Simulation summary

With PBE, we obtain for the monoclinic SiCO4(010) surface (Cc, #9) (3.9 Å thick film) a mean NN distance of 1.431 angstrom, a distance between the top and bottom atomic planes of the slab of 2.111 angstrom and a minimum atomic pair distance r_min of 1.356 angstrom.
Calculations on Al substituting for Si (site 1 of 5) in SnSi5Ge5C (Pm) (1 in 10) with PBEsol yield an electronic density of states near the Fermi level (within about 0.4 eV) of 0.117 states/eV per atom.
Calculations on hexagonal Pt6Ge2Si (P-6, #174) with PET-OMAD-S (machine-learned potential) yield a V/N of 14.9 Å³ per atom.
Calculations on a neutral Sb vacancy (next to 1 Al and 3 Ga) in monoclinic Ga2AlSb3 (gallium aluminum antimonide) (Cm, #8) (relative to the pure elements, supercell of 30 atoms) with PET-MAD-S 1.6 (machine-learned potential) yield an energy of formation of 3.51 eV.
Calculations on corundum-type In2O3 with SevenNet-0 (machine-learned potential) yield a V/N of 13.3 Å³ per atom. In the lab, it shows a volume of 12.61 Å³/atom (diffraction).
With vdW-DF-cx, we obtain for trigonal TaVN2 (tantalum vanadium nitride) (P3m1, #156) a theoretical band gap Eg of 0.00 eV.
With r2SCAN, we obtain for the (0001) surface of ScCd3 (P63/mmc) (7.2 Å film) a surface energy σ of 0.89 J/m².
With r2SCAN, we obtain for monoclinic Ge5Si2C5 (Pm, #6) a V/N of 13.2 Å³ per atom.
With PBE, we obtain for Sb substituting for Ge (site 2 of 4) in monoclinic Ge2SiN4 (Pm, #6) (sublattice concentration 1/8) a theoretical largest Eg near the Fermi energy of 1.529 eV and a theoretical gap between the highest occupied and lowest unoccupied levels of 0.000 eV.
Calculations on a neutral W-on-Mo antisite (site 2 of 2) in WMo3Te8 (Imm2) (24-atom cell) with optB88-vdW yield a theoretical largest Eg near the Fermi energy of 0.757 eV and a theoretical gap between the highest occupied and lowest unoccupied levels of 0.757 eV.
With PBE+D3(BJ), we obtain for Sb substituting for Te in 1T-PtTe2 (8.33% Sb-doped) an electronic density of states near the Fermi level (within about 0.4 eV) of 0.343 states/eV per atom.
With SevenNet-l3i5 (machine-learned potential), we obtain for orthorhombic MgHf2O5 (magnesium hafnium oxide) (Cmcm, #63) a V/N of 13.5 Å³ per atom.
With rev-vdW-DF2, we obtain for a freestanding sheet of orthorhombic FeAlO2Cl2 (Pmm2, #25) (2 ML) (remark: not the ground state; doubtful) a magnetic moment per atom of 0.66 μB/atom.
Calculations on C substituting for N in a sheet of BN (25% C-doped) with LDA (remark: doubtful: the moment doesn't fit the electron count, so bands are partly filled on this k-mesh) yield a theoretical largest Eg near the Fermi energy of 3.415 eV and a theoretical gap between the highest occupied and lowest unoccupied levels of 0.000 eV.
Calculations on Cd5S3Se2 (R3m) with PBE yield a cell parameter a of 4.269 angstrom, a unit-cell edge length c of 52.35 angstrom, a mass density of 4.921 g cm⁻³, a mean NN distance of 2.590 angstrom and a minimum atomic pair distance r_min of 2.566 angstrom.
With SevenNet-l3i5 (machine-learned potential), we obtain for a neutral interstitial H atom in rhombohedral GaBNSb (R3m, #160) (relative to the pure elements, supercell of 28 atoms) (remark: doubtful: it includes the strain energy of another functional's geometry) an energy of formation of 0.22 eV.
Calculations on orthorhombic W2Co2BAs (Pmn2_1, #31) with PBEsol yield a V/N of 11.6 Å³ per atom.
Calculations on the tetragonal Li2CaGeO4(100) surface (I-42m, #121) (7.7 Å thick film) with PBEsol yield a surface energy σ of 1.06 J/m².
With PBEsol, we obtain for the Cu3Au-type TiZn3(111) surface (11.1 Å thick film) a mean NN distance of 2.676 angstrom, a distance between the top and bottom atomic planes of the slab of 8.847 angstrom and a minimum atomic pair distance r_min of 2.631 angstrom.
Calculations on the rhombohedral intermetallic CoFe(11-20) surface (R-3m, #166) (8.7 Å thick film) with PBEsol yield a workfunction of 4.33 eV.
Calculations on S substituting for N (next to 1 In and 5 Sc) in Sc5InN6 (C2/m) (1 in 12) with PBEsol yield a cell parameter a of 16.72 angstrom, a b of 3.227 angstrom, a unit-cell edge length c of 5.582 angstrom, an average of the 6 shortest interatomic distances from the doping site of 2.430 angstrom and a volume change per atom of 4.128 %.
With r2SCAN+D3(BJ)-ATM, we obtain for C substituting for N (site 1 of 2) in rhombohedral Sc5N4P (R-3m, #166) (sublattice concentration 1/16) an electronic density of states near the Fermi level (within about 0.4 eV) of 0.142 states/eV per atom.
With PBE, we obtain for the tetragonal Hf5CN4(110) surface (I4/m, #87) (10.2 Å thick film) a surface energy σ of 2.07 J/m².
With HSE06, we obtain for the trigonal GaAlNP(11-20) surface (P3m1, #156) (3.5 Å thick film) an ionisation energy of 6.29 eV.